Simulation summary

1. orthorhombic Sn3GeO8 in #71: GGA-PBE formation energy -1.60 eV atom⁻¹
2. In3Ga2AlAs6 in Cm: MACE-MPA-0 (machine-learned potential) (remark: without LO-TO splitting) highest phonon wavenumber at q = 0 (without LO–TO splitting) 323 cm⁻¹
3. cubic CaB6 (calcium boride) in #221, in the LaB6 lattice: r²SCAN computed E_gap 0.00 eV; vs observed: unstrained CaB6 (cubic hexaboride, Pm-3m): band gap 1.15 eV (single crystal, ARPES combined with RIXS and x-ray absorption)
4. Ag6InAu in P4/mmm: PET-OMAD-S (machine-learned potential) V/N 17.2 A^3/atom
5. orthorhombic Cu3TaAs2I2 in #35, biaxially strained by +1.5% in the (010) plane, cell otherwise fixed: GGA-PBE computed minimum direct energy gap 0.870 eV
6. rock-salt nickelous oxide: PET-MAD-S 1.6 (machine-learned potential) Hill shear modulus 48.94 GPa, aggregate Young's modulus Y (VRH) 136.9 GPa, c11 284.7 GPa, c12 195.6 GPa, c44 52.10 GPa, Poisson's ratio (Voigt–Reuss–Hill average) 0.399; vs observed: shear modulus 90.8 GPa (at 298 K, from the elastic constants), Young's modulus 220 GPa (298 K, fully dense), C11 271 GPa (298 K, ultrasonic), C12 125 GPa (298 K, ultrasonic), C44 105 GPa, Poisson's ratio 0.28 (single crystal, 298 K)
7. orthorhombic WMoC2 in #25: GGA-PBEsol V/N 10.3 A^3/atom
8. orthorhombic CrO3 (chromic anhydride) in #40, biaxially strained by +0.8% in the (010) plane: LDA computed E_gap 1.91 eV; vs observed: unstrained CrO3 (Ama2): band gap 2.0 eV
9. Y2Mo2O7 pyrochlore: WC D(E) averaged from about 0.4 eV below to about 0.4 eV above EF 0.301 states/eV per atom, spin polarisation of the electronic states near the Fermi level 75.72 %, max. atomic spin moment ms 1.331 μB
10. monoclinic Na3Mn6O13 in #12: PBE+U formation energy -1.82 eV atom⁻¹
11. Ga2TeS in Ima2: GLLB-SC computed E_gap 0.49 eV
12. tetragonal WIrO6 in #123, uniaxially strained by -2.4% along [001]: r²SCAN lattice parameter along the a axis 5.364 Å, lattice constant c 3.685 Å, theoretical density 7.391 g/cm3, nearest-neighbor distance averaged over all atoms 1.868 Å, min. W–1NN distance 1.843 Å, longest W–neighbour distance in the first coordination sphere 1.892 Å
13. rhombohedral LaBiO3 in #161, uniaxially strained by -1% along [0001]: HSE06@PBE computed minimum direct energy gap 4.442 eV
14. hexagonal Sc2GaAlO6 in #187, at 8 GPa: LDA ΔV/V0 -3.419 %
15. monoclinic HfTa3Si4 in #6: PET-OMAD-S (machine-learned potential) V/N 15.4 A^3/atom
16. monoclinic Fe2WMoO8 in #3, biaxially strained by -1.6% in the (010) plane: GGA-PBE D(E) averaged from about 0.4 eV below to about 0.4 eV above EF 0.473 states/eV per atom, spin polarisation of the electronic states near the Fermi level -99.39 %, max. atomic spin moment ms 3.610 μB, strain-induced change in total energy 4.452 meV atom⁻¹, average in-plane stress (tensile positive) -3.858 GPa